DFT results

| Crystal | Symmetry | System | Functional | Result | expt. |
|---|---|---|---|---|---|
| orthorhombic HfZr$_{2}$TiSi$_{4}$ | No. 25 | external pressure of 3 GPa | r²SCAN | lattice parameter a 3.755 Å; length of lattice vector b 7.536 Å; cell length c 4.756 Å; density ρ 6.431 g/cc; mean nearest-neighbour distance 2.654 Å; d$_{min}$(Hf–first shell) 2.747 Å | - |
| orthorhombic GeSn$_{2}$C$_{2}$ | No. 44 | external pressure of 1 GPa | rev-vdW-DF2 | lattice parameter a 2.976 Å; length of lattice vector b 2.995 Å; cell length c 38.77 Å; density ρ 6.422 g/cc; mean nearest-neighbour distance 2.126 Å; d$_{min}$(C–first shell) 1.694 Å | - |
| orthorhombic YScAl$_{2}$N$_{4}$ | No. 25 | - | PBE | lattice parameter a 3.079 Å; length of lattice vector b 4.592 Å; cell length c 6.189 Å; density ρ 4.627 g/cc; mean nearest-neighbour distance 2.112 Å; d$_{min}$(N–first shell) 2.032 Å | - |
| trigonal Cd$_{3}$SeTe$_{2}$ | No. 156 | - | PBE | lattice parameter a 4.585 Å; cell length c 11.22 Å; density ρ 5.459 g/cc; mean nearest-neighbour distance 2.773 Å; d$_{min}$(Te–first shell) 2.837 Å; longest Te bond length in the first coordination shell 2.866 Å | - |
| trigonal NaAgCl$_{2}$ | No. 156 | - | r²SCAN | lattice parameter a 3.959 Å; cell length c 19.09 Å; density ρ 3.878 g/cc; mean nearest-neighbour distance 2.783 Å | - |
| trigonal Ta$_{2}$Si$_{3}$C$_{5}$ | No. 156 | uniaxial strain ε = +0.75% along [0001] | PBE | lattice parameter a 3.192 Å; cell length c 13.66 Å; density ρ 6.970 g/cc; mean nearest-neighbour distance 1.964 Å; d$_{min}$(Ta–first shell) 2.040 Å; longest Ta bond length in the first coordination shell 2.179 Å | - |
| Zr3HfO8 | P-4m2 | +0.75% biaxial strain in the (001) plane | PBEsol | lattice parameter a 3.605 Å; cell length c 10.30 Å; density ρ 7.199 g/cc; mean nearest-neighbour distance 2.079 Å; d$_{min}$(O–first shell) 2.071 Å; longest O bond length in the first coordination shell 2.082 Å | - |
| hexagonal Ti$_{6}$AlSiC$_{4}$ | No. 187 | - | PBEsol | lattice parameter a 3.048 Å; cell length c 18.01 Å; density ρ 4.473 g/cc; mean nearest-neighbour distance 2.201 Å | Ti3Si0.5Al0.5C2 (alloy, P63/mmc): density 4.35 g/cm³ (polycrystal, 298 K) |
| La2Co3 | Cmce | +0.8% uniaxial strain along [001] | PBEsol | lattice parameter a 4.696 Å; length of lattice vector b 10.08 Å; cell length c 7.645 Å; density ρ 8.341 g/cc; mean nearest-neighbour distance 2.574 Å; d$_{min}$(Co–first shell) 2.348 Å | La2Co3 (Cmce): a = 4.853, b = 10.35, c = 7.801 Å (diffraction, on the paper's own axes) |
| wurtzite SiGe | No. 186 | - | PBEsol | lattice parameter a 3.899 Å; cell length c 6.437 Å; density ρ 3.947 g/cc; mean nearest-neighbour distance 2.392 Å; d$_{min}$(Ge–first shell) 2.392 Å; longest Ge bond length in the first coordination shell 2.409 Å | - |
| monoclinic Li$_{5}$VO$_{5}$ | No. 15 | - | PBE+U | lattice parameter a 5.577 Å; length of lattice vector b 9.018 Å; cell length c 8.813 Å; interaxial angle β in the conventional cell 104.4 deg | - |
| cubic C | No. 227 | external pressure of 6 GPa | PBEsol | lattice parameter a 3.543 Å; density ρ 3.587 g/cc; mean nearest-neighbour distance 1.534 Å; d$_{min}$(C–first shell) 1.534 Å; longest C bond length in the first coordination shell 1.534 Å; volume strain ε$_{V}$ -1.296 % | C (diamond, Fd-3m) at ambient pressure: a = 3.56 Å, density 3.515 g/cm³ (293 K) |
| clinopyroxene LiFeSi$_{2}$O$_{6}$ | No. 15 | - | PBE+U | lattice parameter a 9.797 Å; length of lattice vector b 8.816 Å; cell length c 5.360 Å; interaxial angle β in the conventional cell 110.6 deg | a = 9.67, b = 8.663, c = 5.297 Å (295 K, synchrotron powder XRD, on the paper's own axes) |
| In6P5As | Cm | - | PBEsol | lattice parameter a 7.229 Å; length of lattice vector b 12.52 Å; cell length c 7.229 Å; density ρ 4.945 g/cc; mean nearest-neighbour distance 2.547 Å; interaxial angle β in the conventional cell 109.5 deg | - |
| rhombohedral Cr$_{3}$V$_{2}$N$_{5}$ | No. 166 | external pressure of 15 GPa | PBEsol | lattice parameter a 2.892 Å; cell length c 33.55 Å; density ρ 6.725 g/cc; mean nearest-neighbour distance 1.991 Å; average Cr-site bond length (6 nearest neighbors) 2.003 Å | - |
| tetragonal YCd$_{4}$PO$_{4}$ | No. 123 | - | PBE | lattice parameter a 4.658 Å; cell length c 7.803 Å; density ρ 6.215 g/cc; mean nearest-neighbour distance 2.344 Å | - |
| HfTa2TiO8 | Pm | at 8 GPa | r²SCAN | lattice parameter a 4.741 Å; length of lattice vector b 3.034 Å; cell length c 9.473 Å; density ρ 8.728 g/cc; mean nearest-neighbour distance 1.977 Å; average Ta-site bond length (6 nearest neighbors) 2.022 Å | - |
| rhombohedral Ti$_{2}$C | No. 166 | ε$_{biax}$ = -1% in the (10$\bar{1}$0) plane | PBEsol | lattice parameter a 3.060 Å; cell length c 14.16 Å; density ρ 4.714 g/cc; mean nearest-neighbour distance 2.089 Å; d$_{min}$(Ti–first shell) 2.089 Å; longest Ti bond length in the first coordination shell 2.102 Å | - |
| hexagonal Hf$_{2}$FeNi$_{3}$ | No. 194 | - | PBE | lattice parameter a 4.852 Å; cell length c 8.063 Å | - |
| tetragonal CaLa$_{2}$S$_{4}$ | No. 122 | - | PBEsol | lattice parameter a 8.547 Å; cell length c 8.593 Å; density ρ 4.720 g/cc; mean nearest-neighbour distance 2.867 Å; d$_{min}$(La–first shell) 2.877 Å; longest La bond length in the first coordination shell 3.088 Å | CaLa2S4 (I-43d): density 4.524 g/cm³ |
| tetragonal Ga$_{2}$AlP$_{3}$ | No. 119 | external pressure of 2 GPa | PBE | lattice parameter a 3.864 Å; cell length c 16.36 Å; density ρ 3.525 g/cc; mean nearest-neighbour distance 2.363 Å; d$_{min}$(Ga–first shell) 2.365 Å; longest Ga bond length in the first coordination shell 2.368 Å | - |
| monoclinic Bi$_{3}$V$_{3}$N$_{8}$ | No. 6 | uniaxial strain ε = -1.6% along [100] | PBE | lattice parameter a 7.724 Å; length of lattice vector b 3.399 Å; cell length c 9.414 Å; density ρ 6.366 g/cc; mean nearest-neighbour distance 1.940 Å; d$_{min}$(Bi–first shell) 2.214 Å | - |
| PdMn3O7 | P21/m | - | PBE+U | lattice parameter a 6.250 Å; length of lattice vector b 3.698 Å; cell length c 10.61 Å; interaxial angle β in the conventional cell 95.10 deg | - |
| Cu2ZnSnS4 | I-4 | - | PBE | lattice parameter a 5.470 Å; cell length c 10.94 Å; density ρ 4.460 g/cc; mean nearest-neighbour distance 2.345 Å; d$_{min}$(Zn–first shell) 2.368 Å; longest Zn bond length in the first coordination shell 2.368 Å | a = 5.434 Å (tetragonal), density 4.61 g/cm³ (tetragonal) |